Simulation summary

zinc-blende ZnSe (F-43m) (+1.5% (001) biaxial strain) was studied in MACE-MPA-0 (machine-learned potential) (remark: without LO-TO splitting), where its top zone-centre optical mode equals 188 cm^-1. In the lab, unstrained ZnSe (zinc blende, F-43m) shows a highest zone-centre phonon of 205 cm⁻¹ (powder, 300 K, Raman scattering).

Cd<sub>4</sub>S<sub>3</sub>Se (P3m1) was studied in r2SCAN+D4 (remark: without LO-TO splitting), where its top zone-centre optical mode equals 298 cm^-1.

rock-salt ZnO (-1% (110) biaxial strain) was studied in DFT (PBE) (remark: without LO-TO splitting), where its top zone-centre optical mode equals 244 cm^-1. Measurements on ZnO (P63mc) find a highest zone-centre phonon of 552 cm⁻¹ (the silent B1 mode, at 10 K, by inelastic neutron scattering, on a single crystal).

Mn<sub>2</sub>TeSe (R-3m) was studied in PET-OMat-S (machine-learned potential) (remark: without LO-TO splitting), where its top zone-centre optical mode equals 187 cm^-1.

Within SevenNet-l3i5 (machine-learned potential), Li<sub>2</sub>PbTeO<sub>6</sub> (R3) (remark: without LO-TO splitting) is found to have a top zone-centre optical mode of 646 cm^-1.

Sr<sub>2</sub>LaTaO<sub>6</sub> (P4/mmm) was studied in SevenNet-0 (machine-learned potential) (remark: without LO-TO splitting), where its top zone-centre optical mode equals 792 cm^-1.

Within SevenNet-0 (machine-learned potential), MgCuO2 (Pmn21) (remark: without LO-TO splitting) is found to have a top zone-centre optical mode of 508 cm^-1.

SnGe<sub>2</sub>O<sub>3</sub> (I4/mmm) was studied in SevenNet-0 (machine-learned potential) (remark: without LO-TO splitting), where its top zone-centre optical mode equals 584 cm^-1.

half-Heusler MgCuSb (+1.5% (001) biaxial strain) was studied in AM05 (remark: without LO-TO splitting), where its top zone-centre optical mode equals 222 cm^-1.

Within DFT (PBEsol), AlCu (R-3m) ([0001] axis strained by +2.4%, remaining dimensions unchanged) (remark: without LO-TO splitting) is found to have a top zone-centre optical mode of 281 cm^-1.

Within DFT (PBEsol), Ag<sub>2</sub>AlGaSe<sub>4</sub> (I-4) (remark: without LO-TO splitting) is found to have a top zone-centre optical mode of 342 cm^-1.

An isolated sheet of GeSe (uniaxial strain of +2.4% parallel to the shortest primitive vector) was studied in DFT-LDA (remark: without LO-TO splitting), where its top zone-centre optical mode equals 238 cm^-1.

Within DFT (PBEsol), cubic perovskite BaMoO<sub>3</sub> (Pm-3m) (+3% (110) biaxial strain) (remark: without LO-TO splitting) is found to have a top zone-centre optical mode of 547 cm^-1.

Fe3Co2Pt (P4/mmm) was studied in MACE-MPA-0 (machine-learned potential) (remark: without LO-TO splitting), where its top zone-centre optical mode equals 254 cm^-1.

TiO<sub>2</sub> (Fd-3m) (+2.4% (001) biaxial strain) was studied in DFT (PBEsol) (remark: without LO-TO splitting), where its top zone-centre optical mode equals 974 cm^-1. Experimentally, unstrained TiO2 (rutile, P42/mnm) has a highest zone-centre phonon of 24.78 THz (B2g mode, Raman scattering).

Within PET-OMAD-S (machine-learned potential), In<sub>2</sub>BPSb<sub>2</sub> (P3m1) (remark: without LO-TO splitting) is found to have a top zone-centre optical mode of 531 cm^-1.

Within PET-OMat-S (machine-learned potential), TlLi<sub>3</sub>Se<sub>2</sub> (Cmme) (remark: without LO-TO splitting) is found to have a top zone-centre optical mode of 488 cm^-1.

Within EAM (force field), B2 MgAg (Pm-3m) (+3% biaxial strain in the (001) plane, other dimensions held) (remark: without LO-TO splitting) is found to have a top zone-centre optical mode of 211 cm^-1.

Within DFT-LDA, Si (Ia-3) ((001)-plane biaxial strain: +3%, cell clamped out of plane) (remark: without LO-TO splitting) is found to have a top zone-centre optical mode of 427 cm^-1. Experimentally, unstrained Si (Fd-3m) has a highest zone-centre phonon of 520 cm⁻¹ (Raman scattering).

Within MACE-MPA-0 (machine-learned potential), AgGaO2 (P3m1) (remark: without LO-TO splitting) is found to have a top zone-centre optical mode of 713 cm^-1. As measured, AgGaO2 (3-layer polytype, R-3m) has a highest zone-centre phonon of 674 cm⁻¹ (powder, Raman).

GaAlAs<sub>2</sub> (P3m1) was studied in RPBE (remark: without LO-TO splitting), where its top zone-centre optical mode equals 355 cm^-1.

Ga<sub>3</sub>AsSb<sub>2</sub> (Imm2) (-0.8% uniaxial strain parallel to [100]) was studied in PET-OMAD-S (machine-learned potential) (remark: without LO-TO splitting), where its top zone-centre optical mode equals 246 cm^-1.

1T-CrTe<sub>2</sub> was studied in rVV10 (remark: without LO-TO splitting), where its top zone-centre optical mode equals 217 cm^-1.

Ag3Se2 (P-421m) was studied in PET-OMat-S (machine-learned potential) (remark: without LO-TO splitting), where its top zone-centre optical mode equals 167 cm^-1.